{"formula": "Ag₂CoSe₄Sn", "sg": "I4̄", "xc": "PET-OMat-S (machine-learned potential)", "remark": "not the ground state; without LO-TO splitting", "highest Γ-point phonon frequency [cm-1]": 232}
{"formula": "TiCuAl4", "sg": "I4/mmm", "xc": "DFT (LDA)", "computed energy gap [eV]": 0.0}
{"formula": "IrSrZn", "sg": "P6̄m2", "xc": "mBEEF", "ΔE_f [eV/atom]": -0.2}
{"formula": "Ag₂Al₂BaMg", "sg": "P3̄m1", "xc": "PET-MAD-S 1.6 (machine-learned potential)", "Hill shear modulus [GPa]": 25.70, "isotropic Young's modulus in the Voigt–Reuss–Hill (VRH) scheme [GPa]": 65.81, "C11 [GPa]": 103.8, "C12 [GPa]": 37.62, "C13 [GPa]": 22.95, "C33 [GPa]": 81.51}
{"formula": "PbLaKSeTe2", "sg": "Cmcm", "xc": "DSH+SOC", "computed direct band gap [eV]": 1.589}
{"formula": "Al₃CoCu₂", "sg": "C2/m", "xc": "MACE-MPA-0 (machine-learned potential)", "Hill shear modulus [GPa]": 52.75, "isotropic Young's modulus in the Voigt–Reuss–Hill (VRH) scheme [GPa]": 141.7, "highest Gamma-point phonon wavenumber of the calculated cell [cm-1]": 341.2, "Poisson's ratio (Voigt–Reuss–Hill average)": 0.343, "longitudinal acoustic velocity (polycrystalline average) [km s⁻¹]": 6.126, "shear sound speed (polycrystalline) [km s⁻¹]": 2.993}
{"formula": "AlGaIn₂S₄", "sg": "Cm", "xc": "hybrid DFT (HSE06)", "computed energy gap [eV]": 1.6}
{"formula": "AlAs₅Ga₂In₂", "sg": "R3m", "xc": "PET-OMat-S (machine-learned potential)", "Hill shear modulus [GPa]": 31.59, "isotropic Young's modulus in the Voigt–Reuss–Hill (VRH) scheme [GPa]": 79.45, "C11 [GPa]": 100.0, "C12 [GPa]": 33.23, "C13 [GPa]": 27.55, "C33 [GPa]": 115.4}
{"formula": "AlInS₃", "sg": "R3m", "case": "+1.5% biaxial strain parallel to (0001)", "xc": "r2SCAN+D3(BJ)", "mean atomic volume [A^3/atom]": 22}
{"formula": "BiSb3S4Te2", "sg": "Cm", "xc": "rVV10", "mass density [g/cc]": 5.610, "mean nearest-neighbour (NN) spacing [Å]": 2.847, "a [Å]": 19.21, "unit-cell edge length b [Å]": 4.136, "cell parameter along the c axis [Å]": 7.190, "β (conventional cell) [deg]": 97.17}
{"formula": "F₄FeLi", "sg": "Cmmm", "xc": "hybrid DFT (HSE06)", "ΔE_f [eV/atom]": -2.8}
{"formula": "Ca₂SrZn₂", "sg": "Cmmm", "xc": "MACE-MPA-0 (machine-learned potential)", "Hill shear modulus [GPa]": 12.58, "isotropic Young's modulus in the Voigt–Reuss–Hill (VRH) scheme [GPa]": 32.22, "Poisson's ratio (Voigt–Reuss–Hill average)": 0.281, "longitudinal acoustic velocity (polycrystalline average) [km s⁻¹]": 3.634, "shear sound speed (polycrystalline) [km s⁻¹]": 2.005, "θ_D from the mean sound velocity [K]": 210.2}
{"formula": "BeHgMgS₃", "sg": "Imm2", "case": "-4.5% biaxial strain parallel to (001)", "xc": "DFT (PBEsol)", "ΔE vs. the undeformed cell [meV per atom]": 20.55, "mean in-plane stress σ_∥ (positive = tensile) [GPa]": -3.815}
{"formula": "AlCo₃Mn₂", "sg": "Cmmm", "case": "+2.25% biaxial strain parallel to (100)", "xc": "DFT (r2SCAN)", "remark": "without LO-TO splitting", "highest Γ-point phonon frequency [cm-1]": 373}
{"formula": "Mn8SeTe7", "sg": "P3m1", "case": "on the lattice of Zn8SeTe7", "xc": "TASK", "maximum local spin moment [μ_B]": 4.559}
{"formula": "GeSiSn₂", "sg": "I2₁2₁2₁", "xc": "HISS", "remark": "doubtful", "electron band mass [m₀]": 0.04}
{"formula": "MgMoNi2C", "sg": "P4/mmm", "xc": "PET-OMat-S (machine-learned potential)", "C44 [GPa]": 61.92, "Poisson's ratio (Voigt–Reuss–Hill average)": 0.294, "longitudinal acoustic velocity (polycrystalline average) [km s⁻¹]": 6.596, "shear sound speed (polycrystalline) [km s⁻¹]": 3.562, "θ_D from the mean sound velocity [K]": 512.1}
{"formula": "As₂Ta", "sg": "P4/nmm", "xc": "mBEEF", "electronic density of states near the Fermi level (within about 0.2 eV) [states/eV per atom]": 0.330}
{"formula": "Au₂CsH₆Rb", "sg": "I4̄m2", "xc": "optPBE-vdW", "K_0 [GPa]": 14}
{"formula": "epsilon-Ti2N", "sg": "P42/mnm", "case": "+0.75% uniaxial strain along [110]", "experimental value": "unstrained Ti2N (P42/mnm): volume = 12.37 Å³/atom (diffraction)", "xc": "PET-OMat-S (machine-learned potential)", "mean atomic volume [A^3/atom]": 12}
{"formula": "Al₃GaN₃P", "sg": "Cm", "case": "+3% biaxial strain parallel to (010)", "xc": "PET-MAD-S 1.6 (machine-learned potential)", "lowest q = 0 optical phonon frequency ν_opt (minus sign if imaginary) [cm-1]": 153.3}
{"formula": "AlAu₂", "sg": "Cmmm", "xc": "SCAN+rVV10", "electronic density of states near the Fermi level (within about 0.2 eV) [states/eV per atom]": 0.195}
{"formula": "TiVGe4", "sg": "F222", "xc": "DFT (r2SCAN)", "mean atomic volume [A^3/atom]": 15}
{"formula": "BiFe₂NaO₆", "sg": "R3", "xc": "hybrid DFT (HSE06)", "maximum local spin moment [μ_B]": 3.999}
{"formula": "Ba2La2O2SeS2", "sg": "C2/m", "xc": "DFT (PBEsol)", "shear sound speed (polycrystalline) [km s⁻¹]": 1.977, "θ_D from the mean sound velocity [K]": 221.7}
{"formula": "Cl₄CsGeRb", "sg": "I4mm", "xc": "DFT (LDA)", "K_0 [GPa]": 26}
{"formula": "BCd₂Cl₂CsO₃", "sg": "R32", "xc": "LDA+U", "computed energy gap [eV]": 2.5}
{"formula": "BeAuVO4", "sg": "I-4", "case": "on the lattice of BeAgVO4", "xc": "DFT (LDA)", "computed energy gap [eV]": 0.9}
{"formula": "Sc₄Se₃Si", "sg": "I4/mmm", "xc": "r2SCAN-L", "mean atomic volume [A^3/atom]": 20}
{"formula": "Si", "sg": "P21/m", "case": "at 2 GPa", "experimental value": "Si (phase not stated) at ambient pressure: smallest direct gap = 3.4 eV (4 K)", "xc": "hybrid DFT (HSE06)", "computed direct band gap [eV]": 0.797}
{"formula": "Al3N2P", "sg": "P3m1", "xc": "DFT (PBEsol)", "electronic density of states near the Fermi level (within about 0.2 eV) [states/eV per atom]": 0.130, "Hill shear modulus [GPa]": 59.37, "isotropic Young's modulus in the Voigt–Reuss–Hill (VRH) scheme [GPa]": 154.6, "C11 [GPa]": 205.5, "C12 [GPa]": 61.31, "C13 [GPa]": 88.70}
{"formula": "Ni2CuAl", "sg": "P4/mmm", "xc": "r2SCAN+rVV10", "electronic density of states near the Fermi level (within about 0.2 eV) [states/eV per atom]": 0.257, "average band velocity magnitude at E_F [10⁵ m/s]": 4.550}